Simulation summary

- Nb2CN (space group R-3m), (11-20) surface, 9.4 Å film: PBEsol work function φ 3.81 eV
- bismuth antimonide (space group P2/c), (001)-oriented surface, film 9.6 angstroms in thickness: PBE work function φ 4.19 eV
- Hf2Zr2C3N (space group R-3m), (11-20)-oriented surface, film 8.2 angstroms in thickness: LDA work function φ 3.33 eV
- MoPt2-type VNi2, (001)-oriented surface, film 11.3 angstroms in thickness: LDA work function φ 5.10 eV
- AgIn2, (101) thin film, thickness of about 9 Å, with substitution of the outermost In by Au: PBE+D3(BJ) work function φ 3.90 eV
- TiNbO4 (space group P2_1/c), (001)-oriented surface, film 7.6 angstroms in thickness: PBE work function φ 4.03 eV
- V2CSi (space group R-3m), (11-20)-oriented surface, film 8.6 angstroms in thickness: PBE work function φ 4.10 eV
- CdI2-type titanium(IV) telluride, two-dimensional (2D) nanosheet, 1L: LDA work function φ 5.07 eV; vs experiment: TiTe2 (1T-CdI2 type, P-3m1): work function 5.5 eV ((001) face, very-low-energy electron diffraction)